PuSe (space group Pm-3m) was studied in SevenNet-l3i5 (machine-learned potential), where its atomic volume equals 23.9 A^3/atom. Experiment gives PuSe (Fm-3m) a volume of 24.05 Å³/atom (diffraction).